Calculated properties

Q: What does PBEsol give for MgGaN in P4/nmm?
A: The volume is 12.5 Å³ per atom.

Task: estimate the PBEsol result for Ga2AlSbAs2 in Cm, No. 8.
Answer: volume 24.7 Å³ per atom

Task: estimate the r2SCAN+rVV10 result for SrPbHfTiO6 in Pmmm, No. 47.
Answer: volume 12.9 Å³ per atom

Task: estimate the vdW-DF-cx result for Na10In2Se7S in Pm, No. 6.
Answer: volume 26.3 Å³ per atom

Task: estimate the PBE result for KAg3Se2 in C2/m, No. 12.
Answer: volume 24.9 Å³ per atom
Experimentally, KAg3Se2 (C2/m) has a volume of 23.98 Å³/atom (diffraction).

Q: What does PET-OMAD-S+D3(BJ) (machine-learned potential) give for NbAs2 in C2/m?
A: The volume is 17.1 Å³ per atom.
As measured, it has a volume of 18.01 Å³/atom (295 K, diffraction).

Task: estimate the PBE+D3 result for Al3InSb2As2 in Cmm2, No. 35.
Answer: volume 27.9 Å³ per atom

Q: What does r2SCAN give for Ti2CS in P6_3/mmc, No. 194?
A: The volume is 12.5 Å³ per atom.
Experimentally, it has a volume of 12.49 Å³/atom (diffraction).

Task: estimate the PBEsol result for rocksalt cesium fluoride.
Answer: volume 26.4 Å³ per atom
In the lab, CsF (Fm-3m) shows a volume of 27.11 Å³/atom (diffraction).

Task: estimate the LDA result for half-Heusler zirconium nickel tin.
Answer: volume 18.1 Å³ per atom
Measurements on it find a volume of 18.91 Å³/atom (diffraction).

Q: What does PBE give for Fe2PtPdB2 in Fmm2, No. 42?
A: The volume is 10.9 Å³ per atom.

Task: estimate the r2SCAN result for TiW3Al2C2 in P3m1, No. 156.
Answer: volume 13.2 Å³ per atom

Task: estimate the LDA result for 3R-niobium diselenide.
Answer: volume 20.7 Å³ per atom
In the lab, NbSe2 (R3m) shows a volume of 21.62 Å³/atom (diffraction).

Task: estimate the PBE+D3(BJ) result for WTe2 in Pmn21.
Answer: volume 24.5 Å³ per atom

Task: estimate the PW91 result for SbAs (antimony arsenide) in R3m, No. 160.
Answer: volume 27.2 Å³ per atom
In experiments on SbAs (R-3m), the volume is 25.35 Å³/atom (diffraction).

Task: estimate the BLYP+D3(BJ) result for ZnSe (zinc(II) selenide).
Answer: volume 23.1 Å³ per atom
Experimentally, it has a volume of 22.76 Å³/atom (diffraction).

Q: What does LDA give for Al5GaNP2As3 in Cm, No. 8?
A: The volume is 19.2 Å³ per atom.

Q: What does PET-OMat-S (machine-learned potential) give for CdHgSTe in R3m, No. 160?
A: The volume is 31.6 Å³ per atom.

Q: What does PET-OMat-S (machine-learned potential) give for Si3Sn2Ge in Cm, No. 8?
A: The volume is 25.7 Å³ per atom.

Task: estimate the EAM (force field) result for Cu3Al2 in C2/m, No. 12.
Answer: volume 12.7 Å³ per atom

Task: estimate the PBEsol result for SiGe in Fm-3m.
Answer: volume 17.3 Å³ per atom

Task: estimate the PBEsol result for Rh (rhodium metal).
Answer: volume 13.5 Å³ per atom
In experiments on it, the volume is 13.75 Å³/atom (diffraction).

Task: estimate the SevenNet-l3i5+D3(BJ) (machine-learned potential) result for β-zirconium nitride chloride.
Answer: volume 17.4 Å³ per atom
When it is measured, the volume is 17.29 Å³/atom (diffraction).

Task: estimate the PET-OMat-S (machine-learned potential) result for HfZrTi2O8 in P1, No. 1.
Answer: volume 11.1 Å³ per atom

Task: estimate the PET-OMat-S+D3(BJ) (machine-learned potential) result for HgTe in F-43m.
Answer: volume 35.2 Å³ per atom
When HgTe (F-43m) is measured, the volume is 33.70 Å³/atom (diffraction).

Task: estimate the WC result for CdS (cadmium sulphide) in P6_3mc, No. 186.
Answer: volume 25.1 Å³ per atom
In the lab, CdS (F-43m) shows a volume of 24.81 Å³/atom (diffraction).

Task: estimate the SevenNet-l3i5 (machine-learned potential) result for Na3LiNb4O12 in R3.
Answer: volume 12.3 Å³ per atom

Task: estimate the PBEsol result for HfZrTi2Si8 in Cm, No. 8.
Answer: volume 15.0 Å³ per atom

Task: estimate the PBE result for CsRbH4P2O8 in Pm, No. 6.
Answer: volume 14.9 Å³ per atom

Q: What does LDA give for NaTaS3 in Pm-3m, No. 221?
A: The volume is 21.4 Å³ per atom.

Task: estimate the PBE+D3(BJ) result for Pt2SSe3 in P2/m, No. 10.
Answer: volume 19.2 Å³ per atom

Q: What does SevenNet-0 (machine-learned potential) give for SnO2 (stannic oxide) in P4_2/nmc, No. 137?
A: The volume is 12.0 Å³ per atom.
As measured, SnO2 (P42/mnm) has a volume of 11.91 Å³/atom (diffraction).